crystal; symmetry; system; method; remark; calculated bandgap [eV]; experimental value
RbVOCl4; #5; -; rev-vdW-DF2; -; 1.17; -
scandium bismuthide; #198; -; mBEEF; -; 0.00; -
PdSi2; #58; -; HSE06; -; 0.00; -
SrCu2GeSb2; #164; (0001)-plane biaxial strain: +1%; r²SCAN+SOC; -; 0.00; -
1T-titanium disulfide; -; +3% [1-100]/[11-20] shear strain; rev-vdW-DF2; -; 0.00; unstrained TiS2 (1T, P-3m1): band gap 0.17 eV
SrSn3Ti4O12; #38; under an applied pressure of 4 GPa; evGW0@PBEsol; -; 3.18; -
Hf3Zr3Ta2N2; #69; constrained to the Zr3Ti3Ta2N2 lattice; HSE06; -; 0.00; -
K2H4CoSe2O10; #2; -; PBEsol; -; 0.36; -
Ba2SrZn3In9; Fmm2; -; HSE06; -; 0.00; -
ZrNb2N; #129; -; HSE06; -; 0.00; -
rock-salt zinc telluride; #225; -; vdW-DF-C09; -; 0.00; ZnTe (F-43m): band gap 2.26 eV
Zr2Co2Ni; #71; -; TM; -; 0.00; -
BeZnTe2; #122; -; HSE06; -; 2.78; -
Sn2Ge3SSe4; R3m; +2.4% biaxial strain in the (10-10) plane; HSE06; -; 0.34; -
Mg2LaAs2; #164; biaxially strained by +4.5% in the (0001) plane, cell otherwise fixed; HSE06; -; 0.00; -
Hg2Mg3S4Se; #160; -; mBJ; -; 1.52; -
InGa3P4; P3m1; -3% biaxial strain in the (10-10) plane, other dimensions held; HSE06; -; 1.59; -
ZrRuFeGe; #216; -; MS2; -; 0.75; -
Br; I4/mmm; -; HSE06+D3(BJ); -; 0.00; -
Au2CdSiSe4; #31; -; GW (G₀W₀@HSE06); -; 2.05; -
WMo6; #12; (001)-plane biaxial strain: +0.8%; r2SCAN; -; 0.00; -
CeCo2Al3; P6/mmm; -; r2SCAN; doubtful; 0.00; -
Pt2NiAg3; #12; constrained to the Pt2NiCu3 lattice; HSE06; -; 0.00; -
Ba2IrO4; I4/mmm; -; rSCAN; -; 0.00; Ba2IrO4 (I4/mmm): band gap 0.11 eV (film, 295 K, optical absorption edge)
Li2TiCl6; #162; -; LDA; -; 2.15; -
MgZrCu; P4/nmm; -; HISS; -; 0.00; -
PtNi2; P-3m1; -; PBEsol+SOC; -; 0.00; -
BaPd2Sb2; I4/mmm; +2.4% uniaxial strain along [100]; PBEsol+DMFT; -; 0.00; -
K2SrCd2Te4; #12; biaxially strained by -2.4% in the (010) plane, cell otherwise fixed; HSE06; -; 2.00; -
MoCl6; #162; under an applied pressure of 1 GPa; evGW0@r²SCAN; -; 2.59; -
C22H24O4; #2; -; SCC-DFTB+LJ (tight binding); -; 2.58; -
C18H16O4S2; #14; under an applied pressure of 2 GPa; HSE06+D3; -; 3.45; -